Formula & Space group & Method & Result & experimental value \\
\hline
orthorhombic SnTeO5 & No. 20 & DFT (r2SCAN) & magnetic moment 0.00 μB/atom & - \\
wurtzite BP & - & hybrid DFT (HSE06) & theoretical band gap 1.70 eV & BP (F-43m): band gap = 2.1 eV \\
Al6Ga30N36 containing the Li–O defect complex & - & VASP (PBE+U) & level above the valence edge 1.057 eV; DLTS peak temperature 447 K; luminescence energy 1.96 eV; radiative electron capture coefficient 0.156 10⁻¹³ cm³/s & - \\
10-nm-thick C-doped Ga20In16N36 & - & HSE06 multiphonon and radiative capture coefficients in Shockley-Read-Hall statistics & log10 of the SRH lifetime -8.02 s & - \\
orthorhombic La2TiSeS4 & No. 62 & r²SCAN+rVV10 & formation energy -2.10 eV/atom & - \\
tetragonal Li4AsCl & No. 141 & DFT (r2SCAN) & magnetic moment 0.00 μB/atom & - \\
Rh/AlP(3 ML)/Si(110) & - & DFT-PBEsol & log10 of the density of mid-gap states 13.18 per eV and cm²; work of separation 2.21 J/m² & - \\
tetragonal BaMgGe & No. 129 & DFT-PBE & volume 29.2 Å³/atom & volume = 28.42 Å³/atom (diffraction) \\